Relaxed structures from a DFT study of Na on Si's site in SiO2 (P3221)

They can include metastable forms and reference structures, such as a clean host or a free molecule. Learned potentials proposed many of the starting structures, and made any amorphous part.

A periodic cell (1 Na, 48 O and 23 Si atoms, charge +1), relaxed in HSE06 with forces of up to 0.13 eV/Å left:
72
Lattice="-4.9196 -8.521 0 -9.8392 0 0 0 0 -10.8317" pbc="T T T"
Si -10.565 -2.055 -10.464
O -4.44 -1.901 -10.311
O -7.34 -6.013 -10.219
O -12.127 -5.922 -10.142
O -9.76 -6.931 -9.752
O -4.787 -6.571 -9.792
O -6.872 -2.546 -9.68
O -1.955 -2.372 -9.471
O -9.294 -1.534 -9.461
Si -6.234 -6.299 -9.129
Si -11.092 -6.4 -9.019
Si -3.495 -2.19 -9.033
Si -8.053 -2.369 -8.635
O -6.596 -7.637 -8.285
O -8.778 -3.746 -8.266
O -3.981 -3.514 -8.257
O -11.914 -7.626 -8.192
O -6.091 -5.08 -8.117
O -3.568 -0.949 -7.997
Na -14.22 -8.3 -7.935
O -10.803 -5.294 -7.914
Si -4.925 -4.361 -7.276
Si -7.555 -8.419 -7.223
Si -9.832 -4.259 -7.165
O -7.355 -1.766 -7.247
O -11.61 -7.679 -6.803
O -10.706 -3.064 -6.553
O -4.02 -5.476 -6.54
O -8.554 -7.466 -6.407
O -1.516 -0.583 -6.262
O -5.711 -3.507 -6.19
O -12.851 -7.84 -6.133
O -8.993 -4.929 -5.984
Si -6.532 -2.182 -5.808
Si -1.404 -2.006 -5.473
Si -13.313 -6.404 -5.361
Si -8.541 -6.294 -5.287
O -2.887 -2.411 -5.012
O -5.346 -1.456 -4.857
O -7.034 -6.196 -4.751
O -7.742 -2.426 -4.797
O -12.014 -5.805 -4.669
O -4.583 -6.867 -4.305
O -10.229 -1.85 -4.234
O -9.549 -6.553 -4.065
Si -4.085 -2.099 -3.968
Si -6.028 -6.65 -3.584
Si -8.769 -2.158 -3.601
Si -10.999 -6.181 -3.463
O -4.503 -3.518 -3.3
O -6.498 -7.991 -2.849
O -11.438 -7.507 -2.683
O -8.833 -3.481 -2.691
O -3.445 -1.241 -2.729
O -8.284 -0.938 -2.682
O -5.972 -5.495 -2.474
O -11.034 -4.857 -2.523
Si -5.093 -4.246 -1.986
Si -12.366 -8.442 -1.773
Si -2.413 -0.374 -1.805
Si -9.771 -4.293 -1.675
O -9.063 -5.634 -1.184
O -5.997 -3.183 -1.196
O -13.42 -7.491 -1.01
O -4.002 -4.855 -0.938
O -8.263 -8.053 -0.795
O -1.301 -1.101 -0.828
O -6.516 -0.677 -0.686
O -10.101 -3.405 -0.373
Si -8.636 -6.679 -0.069
Si -3.677 -6.183 -0.087
Si -5.943 -2.05 -0.062

A periodic cell (1 Na, 48 O and 23 Si atoms, net moment 1 μB), relaxed in HSE06 with forces of up to 0.14 eV/Å left:
72
Lattice="-4.9196 -8.521 0 -9.8392 0 0 0 0 -10.8317" pbc="T T T"
Si -10.652 -2.122 -10.572
O -6.986 -6.057 -10.301
O -11.901 -5.872 -10.306
O -4.622 -1.866 -10.204
O -9.453 -6.665 -9.749
O -7.071 -2.675 -9.731
O -2.086 -2.479 -9.658
O -4.515 -6.429 -9.593
O -9.445 -1.586 -9.563
Si -10.918 -6.429 -9.155
Si -6.035 -6.237 -9.043
Si -3.546 -2.191 -9.047
O -11.632 -7.882 -8.789
Si -8.262 -2.428 -8.683
O -9.009 -3.82 -8.344
O -6.405 -7.602 -8.246
O -3.95 -3.5 -8.205
Na -13.893 -8.291 -8.119
O -3.436 -0.892 -8.094
O -6.094 -5.012 -8.024
O -10.876 -5.53 -7.828
O -7.746 -1.671 -7.366
Si -7.413 -8.423 -7.256
Si -9.943 -4.378 -7.157
Si -5.007 -4.154 -7.166
O -10.853 -3.232 -6.504
O -8.402 -7.476 -6.423
O -5.811 -2.994 -6.439
O -4.187 -5.281 -6.296
O -1.456 -0.684 -6.302
O -12.946 -7.78 -6.209
O -9.009 -4.981 -6.007
Si -6.697 -1.692 -5.834
O -11.736 -8.443 -5.749
Si -1.475 -2.083 -5.473
Si -13.345 -6.4 -5.345
Si -8.496 -6.318 -5.297
O -2.981 -2.374 -5.017
O -7.856 -2.289 -4.869
O -7.019 -6.099 -4.704
O -11.993 -5.863 -4.677
O -5.419 -1.434 -4.625
O -4.564 -6.838 -4.208
O -10.348 -1.919 -4.2
O -9.517 -6.673 -4.106
Si -4.147 -2.105 -3.917
Si -8.838 -2.116 -3.64
Si -6.019 -6.611 -3.548
Si -10.973 -6.311 -3.507
O -4.446 -3.57 -3.253
O -6.551 -7.975 -2.902
O -8.819 -3.472 -2.775
O -11.462 -7.595 -2.685
O -3.459 -1.278 -2.674
O -8.44 -0.908 -2.646
O -10.925 -5.024 -2.519
O -5.944 -5.514 -2.38
Si -5.079 -4.239 -1.937
Si -12.457 -8.446 -1.763
Si -2.421 -0.367 -1.839
Si -9.688 -4.331 -1.744
O -8.761 -5.52 -1.223
O -6.009 -3.159 -1.206
O -13.44 -7.413 -0.987
O -1.302 -1.112 -0.911
O -8.208 -8.008 -0.798
O -3.99 -4.78 -0.849
O -6.67 -0.71 -0.643
O -10.147 -3.459 -0.476
Si -8.37 -6.575 -0.108
Si -3.558 -6.106 -0.049
Si -6.086 -2.08 -0.019

A periodic cell (1 Na, 48 O and 23 Si atoms, charge -1), relaxed in HSE06 with forces of up to 0.13 eV/Å left:
72
Lattice="-4.9196 -8.521 0 -9.8392 0 0 0 0 -10.8317" pbc="T T T"
Si -6.112 -2.097 -10.799
Si -10.715 -2.044 -10.584
O -6.901 -6.233 -10.3
O -11.774 -5.809 -10.329
O -4.646 -1.861 -10.166
O -7.132 -2.631 -9.685
O -2.118 -2.509 -9.682
O -9.38 -6.672 -9.647
O -4.415 -6.357 -9.609
O -9.503 -1.541 -9.572
Si -10.942 -6.641 -9.141
Si -5.931 -6.263 -9.047
Si -3.544 -2.156 -9.033
O -11.578 -8.027 -8.91
Si -8.35 -2.4 -8.666
O -9.111 -3.791 -8.374
Na -13.616 -8.204 -8.254
O -6.223 -7.601 -8.166
O -3.345 -0.819 -8.155
O -6.057 -4.995 -8.08
O -3.933 -3.427 -8.132
O -10.909 -5.617 -7.84
Si -7.302 -8.425 -7.261
O -7.855 -1.685 -7.318
Si -10.013 -4.453 -7.209
Si -5.025 -4.125 -7.166
O -10.934 -3.348 -6.476
O -5.874 -2.978 -6.47
O -8.274 -7.478 -6.412
O -4.221 -5.25 -6.27
O -1.44 -0.778 -6.296
O -12.993 -7.762 -6.193
O -8.999 -4.994 -6.078
Si -6.758 -1.671 -5.856
O -11.81 -8.444 -5.702
Si -1.504 -2.169 -5.468
Si -13.367 -6.378 -5.338
Si -8.473 -6.301 -5.331
O -3.011 -2.418 -4.981
O -7.849 -2.319 -4.84
O -7.035 -6.016 -4.667
O -5.433 -1.416 -4.671
O -12.023 -5.842 -4.641
O -4.589 -6.818 -4.204
O -9.526 -6.701 -4.179
O -10.37 -2.006 -4.195
Si -4.195 -2.092 -3.914
Si -8.853 -2.137 -3.638
Si -6.039 -6.593 -3.539
Si -10.959 -6.345 -3.529
O -4.551 -3.526 -3.217
O -6.594 -7.975 -2.95
O -8.778 -3.492 -2.777
O -11.46 -7.643 -2.742
O -3.505 -1.257 -2.677
O -8.511 -0.886 -2.673
O -10.831 -5.103 -2.498
O -5.935 -5.544 -2.335
Si -5.067 -4.268 -1.885
Si -2.508 -0.293 -1.853
Si -12.454 -8.473 -1.795
Si -9.668 -4.299 -1.719
O -13.363 -7.421 -0.971
O -8.699 -5.326 -1.004
O -6.003 -3.293 -1.039
O -8.358 -7.877 -0.935
O -3.876 -4.808 -0.921
O -1.423 -0.957 -0.828
O -6.65 -0.824 -0.781
O -10.238 -3.293 -0.62
Si -13.249 -6.092 -0.051
Si -8.376 -6.543 -0.036

A periodic cell (1 Na, 48 O and 23 Si atoms, charge -2, net moment 1 μB), relaxed in HSE06 with forces of up to 0.12 eV/Å left:
72
Lattice="-4.9196 -8.521 0 -9.8392 0 0 0 0 -10.8317" pbc="T T T"
Si -8.411 -6.252 -10.821
Si -13.354 -6.224 -10.795
Si -6.181 -1.982 -10.724
O -11.855 -6.027 -10.263
O -6.962 -5.967 -10.174
O -9.518 -1.935 -10.241
O -4.69 -1.733 -10.16
O -2.22 -2.528 -9.795
O -9.394 -6.768 -9.689
O -4.516 -6.592 -9.59
O -7.162 -2.569 -9.604
Si -10.923 -6.788 -9.113
Si -3.615 -2.2 -9.066
Si -5.969 -6.362 -8.941
Si -8.674 -2.516 -8.947
O -11.385 -8.24 -8.824
O -9.209 -4.055 -8.682
O -6.48 -7.755 -8.322
O -4.074 -3.539 -8.307
O -3.43 -1.027 -7.992
O -6.027 -5.165 -7.854
O -10.916 -5.77 -7.821
O -8.924 -1.766 -7.625
Na -12.935 -8.461 -7.418
Si -10.016 -4.521 -7.359
Si -2.455 -0.003 -7.239
Si -5.072 -4.065 -7.15
O -4.113 -6.868 -6.673
O -6.01 -2.833 -6.653
O -10.973 -3.416 -6.636
O -8.298 -7.487 -6.441
O -8.981 -4.977 -6.186
O -1.576 -0.813 -6.177
O -4.261 -4.477 -5.816
O -6.54 -0.373 -5.772
Si -10.929 -2.212 -5.566
Si -8.517 -6.292 -5.4
Si -3.771 -6.014 -5.443
Si -6.019 -1.878 -5.367
O -12.076 -5.941 -4.844
O -9.517 -1.951 -4.845
O -4.541 -1.741 -4.754
O -7.143 -5.947 -4.632
O -9.622 -6.769 -4.328
O -2.115 -2.605 -4.346
O -7.018 -2.396 -4.208
O -4.586 -6.476 -4.095
Si -11.086 -6.485 -3.711
Si -8.525 -2.256 -3.637
Si -3.519 -2.284 -3.638
Si -6.061 -6.395 -3.52
O -11.608 -7.831 -2.981
O -6.468 -7.84 -2.94
O -8.953 -3.641 -2.945
O -4.131 -3.571 -2.893
O -10.898 -5.38 -2.544
O -8.563 -1.065 -2.545
O -3.376 -1.123 -2.522
O -6.057 -5.307 -2.332
Si -12.52 -8.501 -1.825
Si -7.395 -8.519 -1.817
Si -9.938 -4.302 -1.847
Si -5.048 -4.206 -1.722
O -10.916 -3.184 -1.23
O -13.424 -7.386 -1.097
O -8.315 -7.398 -1.138
O -5.998 -3.12 -1.043
O -8.987 -4.939 -0.725
O -6.678 -0.694 -0.728
O -1.551 -0.666 -0.688
O -4.04 -4.856 -0.647
Si -10.96 -2.082 -0.051

A periodic cell (48 O and 24 Si atoms), relaxed in HSE06 with forces of up to 0.36 eV/Å left:
72
Lattice="-4.9196 -8.521 0 -9.8392 0 0 0 0 -10.8317" pbc="T T T"
O -12.018 -6.024 -10.197
O -7.092 -6.013 -10.237
O -9.539 -1.802 -10.235
O -4.633 -1.775 -10.222
O -4.641 -6.769 -9.704
O -9.552 -6.72 -9.683
O -7.083 -2.534 -9.711
O -2.17 -2.455 -9.662
Si -6.096 -6.505 -9.068
Si -8.534 -2.277 -9.066
Si -11.009 -6.502 -9.036
Si -3.637 -2.232 -9.039
O -11.505 -7.888 -8.386
O -6.636 -7.871 -8.414
O -9.046 -3.645 -8.393
O -4.134 -3.612 -8.378
O -10.949 -5.372 -7.886
O -6.02 -5.37 -7.923
O -8.467 -1.137 -7.93
O -3.602 -1.091 -7.898
Si -7.574 -8.482 -7.255
Si -7.541 -0.007 -7.256
Si -5.077 -4.257 -7.243
Si -10.009 -4.237 -7.241
O -13.405 -7.395 -6.615
O -8.492 -7.329 -6.605
O -10.93 -3.069 -6.629
O -6.006 -3.129 -6.573
O -9.112 -4.854 -6.052
O -4.162 -4.907 -6.091
O -6.636 -0.64 -6.086
O -1.725 -0.587 -6.096
Si -1.203 -1.967 -5.457
Si -3.654 -6.29 -5.445
Si -8.578 -6.235 -5.423
Si -6.128 -2.014 -5.422
O -12.048 -6.048 -4.781
O -7.129 -5.988 -4.766
O -9.603 -1.704 -4.778
O -4.708 -1.715 -4.708
O -9.579 -6.763 -4.275
O -4.678 -6.798 -4.31
O -7.166 -2.521 -4.3
O -2.227 -2.496 -4.332
Si -11.036 -6.537 -3.627
Si -6.114 -6.531 -3.635
Si -3.652 -2.27 -3.623
Si -8.608 -2.246 -3.635
O -11.54 -7.926 -2.991
O -6.658 -7.91 -3.007
O -4.145 -3.675 -3.006
O -9.161 -3.622 -3.012
O -10.982 -5.421 -2.463
O -5.998 -5.441 -2.452
O -8.497 -1.15 -2.457
O -3.543 -1.192 -2.424
Si -10.048 -4.27 -1.833
Si -5.073 -4.278 -1.832
Si -7.55 -0.014 -1.825
Si -2.629 -0.018 -1.816
O -13.386 -7.376 -1.185
O -8.502 -7.418 -1.161
O -10.989 -3.152 -1.153
O -6.006 -3.122 -1.212
O -9.061 -4.886 -0.701
O -4.146 -4.878 -0.655
O -6.618 -0.635 -0.664
O -1.66 -0.617 -0.674
Si -8.552 -6.264 -0.031
Si -3.628 -6.264 -0.021
Si -6.086 -2.018 -0.038
Si -1.172 -2.004 -0.016
